With r2SCAN+SOC, we obtain for Ga_Cu (site 1 of 2) in copper zinc tin sulphide in I-4, No. 82 (substitution level 1/10) a substitution energy of 1.25 eV.
Calculations on Ga3SiSn4Bi4 in Cm with HSE06 yield a density of states within about 0.4 eV of the Fermi level of 0.438 states/eV per atom and an energy of mixing from GaSnBi and SiSnBi in the I4mm structure of 5.136 meV/atom.
Calculations on neutral Sn_Ge in Sn3GeSi2 in Cm, No. 8 (calculated in a cell of 36 atoms) with PBEsol yield a density of states within about 0.4 eV of the Fermi level of 0.091 states/eV per atom.
Calculations on neutral Vac_Te (next to 3 Ge) in Ge2Bi2STe4 in R3m, No. 160 (calculated in a cell of 36 atoms) with HSE06 yield a calculated widest gap near the Fermi level of 0.630 eV and a calculated gap between filled and empty levels of 0.059 eV.
With r2SCAN, we obtain for a (010) slab of LaVOSe2 in C2/m, No. 12 (3.9 Å thin film) a density of states within about 0.2 eV of the Fermi level of 0.138 states/eV per atom, a spin polarisation near the Fermi level of 100 % and a largest spin moment on one atom of 1.940 μB.
Calculations on Se_Te in Li2MnTeO6 in R3, No. 146 (substitution level 1/4) with PBEsol yield a calculated widest gap near the Fermi level of 0.454 eV and a calculated gap between filled and empty levels of 0.454 eV.
Calculations on neutral Vac_Ba in Ba2LaCo2TaO8 in P4/mmm, No. 123 (calculated in a cell of 28 atoms) with r2SCAN yield a density of states within about 0.4 eV of the Fermi level of 0.264 states/eV per atom, a spin polarisation near the Fermi level of -61.67 %, a net spin moment of the cell of 12.23 μB and a largest spin moment on one atom of 2.667 μB.
Calculations on MnNi6Zn in P-6m2, No. 187 with r2SCAN+rVV10 yield a density of states within about 0.4 eV of the Fermi level of 0.719 states/eV per atom, a spin polarisation near the Fermi level of -47.27 % and a largest spin moment on one atom of 3.607 μB.
Calculations on a two-dimensional (2D) nanosheet of hexagonal zinc thioindate in P6_3mc, No. 186 (thickness 1 layer) with r2SCAN (remark: doubtful) yield a work function of 6.77 eV.
With rev-vdW-DF2, we obtain for Al3GaTe2Se2 in Cm, No. 8 a volume of 28.0 Å³ per atom.
Calculations on a (110) slab of Sr2Mn2SnO8 in C2/m, No. 12 (5.2 Å thin film) with PBEsol yield a surface energy of 0.82 J/m².
Calculations on Re_Mg in NiAs-type magnesium telluride in P6_3/mmc, No. 194 (substitution level 1/18) with HSE06 yield a calculated gap between filled and empty levels of 0.790 eV, a net spin moment of the cell of 1 μB and a largest spin moment on one atom of 0.950 μB.
Calculations on neutral O_i in Ra2ScPtO6 in Fm-3m, No. 225 (pure-element reservoirs, 40-atom supercell) with r2SCAN yield a formation energy of 4.11 eV.
With rev-vdW-DF2, we obtain for Cu3Au-type TiPt3 (remark: doubtful: the average over energy may be far from the value at the Fermi level itself, and can even change the other way) a density of states within about 0.4 eV of the Fermi level of 0.767 states/eV per atom.
With r2SCAN, we obtain for a neutral Te vacancy in CrPd5Te in P4/mmm (28-atom cell) (remark: not the ground state) a density of states within about 0.4 eV of the Fermi level of 0.805 states/eV per atom, a spin polarisation near the Fermi level of 47.89 %, a net spin moment of the cell of 13.86 μB and a largest spin moment on one atom of 3.531 μB.
Calculations on TaNbW2S8 in P-6m2 with r2SCAN+D3(BJ) yield a density of states within about 0.4 eV of the Fermi level of 0.346 states/eV per atom.
With PBEsol, we obtain for Zn substituting for In in InGa5P3As3 in P3m1 (1 in 4) a substitution energy of -0.22 eV.
With PBEsol, we obtain for a (101) film of RhSn2 (about 11 Å thick) a density of states within about 0.2 eV of the Fermi level of 0.574 states/eV per atom.
Calculations on the (100) surface of YFe2BSi in I4mm (7.4 Å film) with PBEsol yield a work function of 4.00 eV.
Calculations on Li_Zn in Mg5Ag2Zn in Pbam, No. 55 (substitution level 1/4) with r2SCAN yield a lattice constant a of 5.857 Å, a lattice constant b of 11.21 Å, a lattice constant c of 4.609 Å, a mean distance from the doped site to its 8 nearest neighbours of 2.865 Å and a change in volume per atom of 0.367 %.
Calculations on the (010) surface of InGaPSb in Cm (10.6 Å film) with HSE06 yield an electron affinity of 3.88 eV.
With LDA, we obtain for a sheet of Tl4ZrSe4 in C2/m (2 layers) an electron affinity of 3.72 eV.
Calculations on Sc6InAlN8 in Cm with HSE06 yield a calculated widest gap near the Fermi level of 1.639 eV and a calculated gap between filled and empty levels of 1.639 eV.
With r2SCAN, we obtain for BaCu2Si in P63/mmc a formation energy of -0.30 eV per atom.
With r2SCAN, we obtain for a neutral Si interstitial in MoSiC2 in R3m (28-atom cell) (remark: doubtful: the average over energy may be far from the value at the Fermi level itself, and can even change the other way) a density of states within about 0.4 eV of the Fermi level of 0.410 states/eV per atom.
Calculations on P_Te (4-fold site) in PdTe4 in Pmna, No. 53 (substitution level 1/32) with HSE06+D3(BJ) yield a density of states within about 0.4 eV of the Fermi level of 0.388 states/eV per atom.
Calculations on RhGaSe3 in P2_1/m, No. 11 with HSE06+D3 yield a calculated band gap of 1.59 eV.
Calculations on Pt_W in bcc wolfram (substitution level 1/32) with r2SCAN+SOC yield a density of states within about 0.4 eV of the Fermi level of 0.466 states/eV per atom.
Calculations on Sc_Gd in GdLa3O in Cmmm, No. 65 (substitution level 1/6) with r2SCAN yield a substitution energy of 0.02 eV.
Calculations on HoAu2 in I4/mmm, No. 139 with r2SCAN yield a largest spin moment on one atom of 3.556 μB. Experimentally, it has an ordered moment of 6.4 μB (for Ho, neutron powder diffraction).
With LDA, we obtain for a (100) film of MgSnP (about 9 Å thick (on the ordered crystal's own axes)) (remark: doubtful) a density of states within about 0.2 eV of the Fermi level of 0.302 states/eV per atom.
With r2SCAN, we obtain for fluorite protactinium(IV) oxide a formation energy of -3.83 eV per atom.